Computed values

Within rev-vdW-DF2, I in I4/mmm, tetragonal is found to have a mean atomic volume of 37.9 Å³/atom. In the lab, I (Cmce) shows a volume of 41.15 Å³/atom (100 K, diffraction).
ZrBaO3 in I4/mcm, tetragonal (+4.5% shear strain between [110] and [001]) was studied in DD-PBE0, where its calculated band-gap energy equals 4.87 eV. Measurements on unstrained ZrBaO3 (Pm-3m) find a band gap of 5.1 eV (powder, UV-vis diffuse reflectance).
InScLi2S4 in P2221, orthorhombic was studied in MACE-MPA-0 (machine-learned potential), where its lowest optical-branch frequency at the BZ center (negative for an imaginary mode) equals 67.21 cm^-1.
ordered FeSi0.25Ge0.75 in Im-3m, cubic was studied in hybrid DFT (HSE06), where its calculated band-gap energy equals 0.00 eV.
K4Ge4As2SbP in Cm was studied in DFT (r2SCAN), where its mean atomic volume equals 28.0 Å³/atom.
Within DFT (PBEsol), PtUGe in P-62m, hexagonal is found to have a volumetric mass density of 14.69 g/cm3, a mean nearest-neighbour (NN) spacing of 2.745 Å, an a-axis length of 6.977 Å, a cell length c of 4.068 Å and a ⟨d_NN⟩ (Ge site, 4-fold coordination) of 2.672 Å.
Al3Co5 in Cmmm, orthorhombic was studied in SevenNet-l3i5 (machine-learned potential), where its lowest optical-branch frequency at the BZ center (negative for an imaginary mode) equals 129.4 cm^-1.
SnPd5As2 in Immm, orthorhombic was studied in optB86b-vdW, where its density of states N(E) averaged over approximately E_F ± 0.2 eV equals 0.502 states/eV per atom.
ordered Hg0.25Zn0.75S in P3m1, trigonal (+2% biaxial strain in the (0001) plane) was studied in DFT (PBEsol), where its electron effective mass m* equals 0.12 m_e.
Within PET-OMat-S (machine-learned potential), AuCs4H3 in Fmmm, orthorhombic (Fmm2 order) is found to have a G_Hill of 5.18 GPa, a Hill-averaged Young's modulus of 12.68 GPa, an ω_max(Γ) of the simulation cell of 519.1 cm^-1, a ΔE vs. Pmmm order of 1.404 meV/atom, a ν_H of 0.224 and a longitudinal sound velocity v_l (polycrystalline) of 1.920 km s⁻¹.
HgV in P21/m, monoclinic was studied in PBEsol+DMFT, where its calculated band-gap energy equals 0.00 eV.
Within DFT (LDA), Ta2Mn3Al in P4/mmm (-3.6% biaxial strain in the (110) plane, other dimensions held) is found to have a magnetization M of 0.22 μB per atom.
Cr2TiZr2N5 in R3m was studied in DFT (PBEsol), where its mean atomic volume equals 9.9 Å³/atom.
Within PBEsol+DMFT, ZrCuF6 in P-1, triclinic is found to have a calculated band-gap energy of 6.15 eV.
Within PBEsol+DMFT, TiWSr2O6 in C2/m, monoclinic is found to have a largest local d moment surviving at long times in the paramagnet of 0.101 Bohr magnetons, a highest instantaneous on-site magnetic moment of the d electrons of 1.304 Bohr magnetons and a quasiparticle mass enhancement 1/Z of 1.061.
Hg4BeS5 in R3m, rhombohedral was studied in DFT (PBEsol), where its heat of formation equals -0.26 eV/atom.
Within DFT (PBEsol), CsCl-type MnNi (+1% biaxial strain in the (001) plane, other dimensions held) is found to have a local orbital moment on the most magnetic species of 0.010 Bohr magnetons, a strain energy of 2.277 meV/atom and an average in-plane normal stress (+ tensile, − compressive) of 3.218 GPa.
Within hybrid DFT (HSE06), BiRuPb2O6 in Fm-3m, cubic is found to have a calculated band-gap energy of 0.78 eV.
Ba2MnTeO6 in P4/mmm was studied in DFT (r2SCAN), where its mean atomic volume equals 13.9 Å³/atom. When Ba2MnTeO6 (Fm-3m) is measured, the volume is 13.82 Å³/atom (2 K, diffraction).
GaAlZn2Au4La2 in C222, orthorhombic (+1.8% shear strain between [100] and [010]) was studied in DFT (r2SCAN), where its mean nearest-neighbour (NN) spacing equals 2.724 Å and its distance from lanthanum to the furthest atom in its first coordination sphere equals 3.549 Å.
In2TlNaICl3 in Pm, monoclinic was studied in DFT (LDA), where its calculated direct gap E_g,dir equals 2.036 eV.
FePd4Ni4 in I4/mmm (-1.5% biaxial strain in the (110) plane) was studied in DFT (r2SCAN), where its strain perpendicular to the (110) plane equals 1.834 %.
Ir3Nb3Ge2Si in P-62m, hexagonal was studied in DFT (PBEsol), where its heat of formation equals -0.61 eV/atom.
α-Ta (+1% biaxial strain in the (111) plane, other dimensions held) was studied in DFT (r2SCAN), where its density of states N(E) averaged over approximately E_F ± 0.2 eV equals 1.309 states/eV per atom, its ⟨v_F⟩ equals 5.974 10⁵ m/s, its strain energy equals 5.058 meV/atom and its average in-plane normal stress (+ tensile, − compressive) equals 4.224 GPa.
B20-type MnGe (spins up-up-down-down) was studied in DFT (r2SCAN), where its calculated band-gap energy equals 0.00 eV. Measurements on MnGe (P213) find a band gap of 0 eV (a metal, no gap).
InZnY in P-62m, hexagonal was studied in hybrid DFT (HSE06) (remark: doubtful: it includes the strain energy of another functional's geometry), where its relative energy E_rel (reference: C2/m structure) equals 7.74 meV/atom.
Within r²SCAN+D3(BJ), MoVTaZrS8 in Pmm2, orthorhombic is found to have an electron spin polarization in an energy window around E_F of 32.45 %.
ZnRbCsH4 in Cmcm, orthorhombic was studied in DFT (r2SCAN), where its mean atomic volume equals 17.4 Å³/atom.
Within GW (G0W0 from HSE06), ordered W0.75Mo0.25O3 in I4mm, tetragonal (at 9 GPa) is found to have a calculated direct gap E_g,dir of 1.475 eV.
Ca2Ga2O5 in Ima2 (-2% biaxial strain in the (001) plane) was studied in hybrid DFT (HSE06), where its calculated band-gap energy equals 4.31 eV.
TaScS4 in P2/m, monoclinic (+2.4% biaxial strain in the (100) plane) was studied in rVV10, where its strain energy equals 11.36 meV/atom and its average in-plane normal stress (+ tensile, − compressive) equals 3.401 GPa.
NiFe2B3 in R32, rhombohedral was studied in DFT (LDA), where its density of states N(E) averaged over approximately E_F ± 0.2 eV equals 0.694 states/eV per atom.